Calculated properties

We ran HSE06+BSE on Li2O (P42/mnm) (relaxed from the Pnnm structure) and found that its binding energy of the lowest zero-momentum exciton is 0.703 eV, its lowest bright exciton energy is 4.402 eV and its n_BSE(589 nm) is 1.899. Experimentally, Li2O (Fm-3m) has a refractive index of 1.644 (at 589 nm, handbook value).
When ferroelectric NbLiO3 (R3c) (under biaxial strain of -1% in the (0001) plane) is calculated with HSE06+BSE, the binding energy of the lowest zero-momentum exciton is 0.691 eV, the lowest bright exciton energy is 4.605 eV and the n_BSE(589 nm) is 2.366. In the lab, unstrained NbLiO3 (R3c) shows a refractive index of 2.2 (average index).